DFT results

| crystal | symmetry | case | functional | remark | result | expt. |
|---|---|---|---|---|---|---|
| cubic BaZrO3 | Pm-3m | started as Amm2 | MACE-MPA-0 (machine-learned potential) | - | isotropic shear modulus μ (Hill approximation) 85.48 GPa; isotropic Young's modulus in the Voigt–Reuss–Hill (VRH) scheme 215.4 GPa; elastic tensor component C11 285.2 GPa; elastic tensor component C12 81.89 GPa; elastic tensor component C44 76.12 GPa; E − E(Pm3̄m) 0.00 meV per atom | shear modulus 97.2 GPa (polycrystal, 96% dense, 298 K), Young's modulus 243 GPa |
| PbSnSe₃ | R3m, #160 | - | PET-MAD-S 1.6 (machine-learned potential) | doubtful: it includes the strain energy of another functional's geometry | enthalpy of formation -0.4 eV atom⁻¹ | - |
| LaBiAl₂O₆ | P4₂/mcm, #132 | - | LAK | doubtful: it includes the strain energy of another functional's geometry | enthalpy of formation -3.0 eV atom⁻¹ | - |
| ordered ZrS₀.₅Se₀.₇₅Te₀.₇₅ | P3m1, #156 | - | PBE+D3(BJ) | - | near-Fermi-level density of states (DOS, window half-width ≈ 0.4 eV) 0.449 states/eV per atom; isotropic shear modulus μ (Hill approximation) 15.96 GPa; isotropic Young's modulus in the Voigt–Reuss–Hill (VRH) scheme 41.95 GPa; elastic tensor component C11 95.49 GPa; elastic tensor component C12 39.27 GPa; elastic tensor component C13 19.93 GPa | - |